Simulation summary

formula; symmetry; system; functional; remark; result; observed
rhombohedral CAtN; No. 160; -; r²SCAN+D3(BJ)+SOC; -; calculated band gap 2.8 eV; -
trigonal NaAlW2O8; No. 164; -; r2SCAN; -; ΔEf -2.5 eV/atom; -
Fe5Al3; Im-3m; -; LDA; -; total magnetic moment per atom 0.5 μB per atom; -
rhombohedral CsScO2; No. 166; -; PBEsol; -; cell volume per atom 16 Å3/atom; -
monoclinic NbIr2; No. 12; -; HSE06; -; ΔEf -0.5 eV/atom; -
La2BiO2; I4/mmm; -; vdW-DF3-opt1; -; density of states within about 0.2 eV of the Fermi energy 0.160 states/eV per atom; -
orthorhombic SnGe4Se5; No. 71; -; LAK; doubtful: it includes the strain energy of another functional's geometry; ΔEf 0.0 eV/atom; -
orthorhombic TaMoAuAl5; No. 25; (100) in-plane biaxial strain of +1%; PBEsol; -; "density of states within about 0.2 eV of the Fermi energy 0.298 states/eV per atom; E(ε) − E(0) 2.038 meV/atom; ⟨σ∥⟩ (tension positive) 2.079 GPa"; -
tetragonal Hf3Nb2C3N2; No. 139; -; PBEsol; without LO-TO splitting; maximum zone-center phonon frequency (no LO-TO splitting) 648 cm-1; -
Y3PdZn2Al3; P-62m; -; SevenNet-l3i5 (machine-learned potential); -; lowest optical-branch frequency at the BZ center (negative for an imaginary mode) 81.85 cm-1; -
Li3BiO4; I-42m; -; PBEsol; -; electron effective mass m* 0.46 m_0; -
rhombohedral RuNi3Ti3Al; No. 160; -; r2SCAN; -; "theoretical density 6.848 g/cm^3; average distance from each atom to its closest neighbor 2.462 Å; a-axis length 4.209 Å; c-axis lattice parameter 21.23 Å; average Ti-site bond length (14 nearest neighbors) 2.779 Å"; -
orthorhombic Mn3P; No. 63; -; PBEsol; -; distance from manganese to the furthest atom in its first coordination sphere 2.697 Å; -
A15 Mo3Pt; -; -; HSE06; -; cell volume per atom 15 Å3/atom; volume 15.50 Å³/atom (diffraction)
cubic CrH3; No. 221; -; MACE-MPA-0 (machine-learned potential); -; bulk modulus B0 127 GPa; -
orthorhombic Sr4AuZn3; No. 25; (001) in-plane biaxial strain of -1%; vdW-DF-C09; -; cell volume per atom 29 Å3/atom; -